Computed values

* B₄N₃As in No. 156: GGA-PBEsol calculated E_gap 0.00 eV
* NaCsGeCl6 in F-43m, +1.6% biaxial strain in the (110) plane, other dimensions held: GGA-PBEsol average nearest-neighbor distance ⟨d_NN⟩ 2.512 Å, shortest Cs nearest-neighbour distance 3.610 Å, maximum distance from Cs to its first-shell neighbors 3.666 Å
* BaCd₂P₂ in No. 164, biaxially strained by +1% in the (112̄0) plane: GGA-PBE (remark: doubtful) mean high-frequency relative permittivity 12.80, n_avg (long-wavelength limit, mean over directions) 3.578
* spinel ZnCr₂O₄, biaxially strained by -1.2% in the (001) plane: rigid-ion Morse (force field) (remark: not the ground state) average volume per atom 10.3 Å^3/atom; vs experiment: unstrained ZnCr2O4 (Fd-3m): volume = 10.32 Å³/atom (298 K, diffraction)
* MnTe in Fm-3m, +1.5% biaxial strain in the (111) plane, other dimensions held: SevenNet-0 (machine-learned potential) (remark: not the ground state) strain energy per atom 2.466 meV per atom, ⟨σ_∥⟩ (tension positive) 1.102 GPa
* GeSiO₄ in No. 82, biaxially strained by +0.75% in the (110) plane: PET-OMat-S (machine-learned potential) strain energy per atom 0.469 meV per atom, ⟨σ_∥⟩ (tension positive) 0.603 GPa
* TaTiC₂ in No. 187: GGA-PBE formation energy -0.62 eV/atom
* Sc₂AlN₃ in No. 71, strained +4.5% in shear between [001] and [100]: GGA-PBEsol (remark: without LO-TO splitting) maximum zone-center phonon frequency (no LO-TO splitting) 650 cm^-1
* Y₁₀Ge₃Si₃ in No. 189, uniaxially strained by -0.75% along [0001]: GGA-PBE strain energy per atom 0.513 meV per atom, stress along the uniaxial loading direction (positive for tension) -0.830 GPa
* In₂SeS in No. 187: PET-MAD-S 1.6+D3(BJ) (machine-learned potential) lowest zone-centre optic mode frequency (negative when imaginary) 19.98 cm^-1
* K2LaLuS4 in C2/m: GGA-PBE density ρ 3.966 g cm⁻³, average nearest-neighbor distance ⟨d_NN⟩ 2.867 Å, a-axis length 14.91 Å, lattice parameter b 4.128 Å, unit cell dimension c 7.170 Å, conventional unit-cell parameter β 99.29 deg
* AgFeS₂O₈ in No. 12: PBE+U total magnetic moment per atom 0.00 μB per atom
* B2 RuAl, uniaxially strained by +1.6% along [001]: revPBE calculated E_gap 0.00 eV; vs experiment: unstrained RuAl (Pm-3m): band gap = 0 eV (metallic, no gap)
* WReSSe₃, freestanding sheet, under an in-plane biaxial strain of +3%: MACE-MPA-0 (machine-learned potential) strain energy per atom 28.88 meV per atom, average in-plane stress σ_2D (+ tensile, − compressive) 4.516 N/m
* NaBiTi₂O₆ in No. 99, biaxially strained by +0.5% in the (001) plane: PW91 average volume per atom 12.8 Å^3/atom
* Ti2Mo2CN3 in Imm2, +6.75% shear strain between [001] and [100]: r²SCAN density of states within about 0.2 eV of the Fermi energy 0.359 states/eV per atom, strain energy per atom 25.73 meV per atom, σ_shear 12.31 GPa
* TaNbP₂ in No. 25, biaxially strained by -1% in the (001) plane: LDA (remark: doubtful) density of states within about 0.2 eV of the Fermi energy 0.111 states/eV per atom
* GaS, freestanding sheet: MACE-MPA-0 (machine-learned potential) mean 2D Young's modulus 81.05 N/m
* Nb₄S₃Se₄Te in No. 156: optB88-vdW formation energy -0.95 eV/atom
* GeSi₃O₈ in No. 65: GGA-PBEsol a-axis length 5.987 Å, lattice parameter b 6.033 Å, unit cell dimension c 5.474 Å, density ρ 4.785 g cm⁻³, average nearest-neighbor distance ⟨d_NN⟩ 1.783 Å, shortest Si nearest-neighbour distance 1.765 Å
* CuInTe2 in I-42d, +1.5% biaxial strain in the (110) plane: GGA-PBE average volume per atom 31.9 Å^3/atom; vs experiment: unstrained CuInTe2 (I-42d): volume = 29.33 Å³/atom (diffraction)
* Si₃C₂Ge in No. 119, -4.5% equibiaxial strain in (001), other strain components zero: GGA-PBEsol average nearest-neighbor distance ⟨d_NN⟩ 1.923 Å, shortest Si nearest-neighbour distance 1.847 Å, maximum distance from Si to its first-shell neighbors 1.869 Å
* Sr₂ZrTiO₆ in No. 123, at 10 gigapascals: rigid-ion Morse (force field) (remark: without LO-TO splitting) maximum zone-center phonon frequency (no LO-TO splitting) 1053 cm^-1
* WZ InP, strained +2.25% in shear between [112̄0] and [11̄00]: Vashishta (force field) (remark: without LO-TO splitting) maximum zone-center phonon frequency (no LO-TO splitting) 357 cm^-1; vs experiment: unstrained InP (zincblende, F-43m): highest zone-centre phonon = 308.2 cm⁻¹ (4.2 K, quoted from earlier work)
* Li₄TaCo₃O₈ in No. 166, uniaxially strained by -4.5% along [0001]: CHGNet 0.3.0+D3(BJ) (machine-learned potential) strain energy per atom 5.639 meV per atom, stress along the uniaxial loading direction (positive for tension) -4.492 GPa
* Sc₂AlP₃ in No. 71: PET-OMat-S (machine-learned potential) bulk modulus B_0 93 GPa
* MoTe₂, freestanding sheet: GGA-PBE ionization energy 4.89 eV
* Cs2TlGaBr3F3 in R3m, on the lattice of Cs2TlGaCl3F3: GGA-PBE average nearest-neighbor distance ⟨d_NN⟩ 2.636 Å, avg. 1NN shell distance (Br site) 2.714 Å
* Zn₃SeTe₂ in No. 156: Stillinger-Weber (force field) bulk modulus B_0 69 GPa
* SnGeSiN₄ in No. 6, uniaxially strained by +0.5% along [100]: GGA-PBEsol (remark: doubtful) hole effective mass (harmonic mean over directions) 2.835 m_0
* V₂TaNbO₈ in No. 21, biaxially strained by -3% in the (001) plane: GGA-PBE total magnetic moment per atom 0.32 μB per atom
* CrBrCl in P4/nmm: GGA-PBEsol total magnetic moment per atom 1.33 μB per atom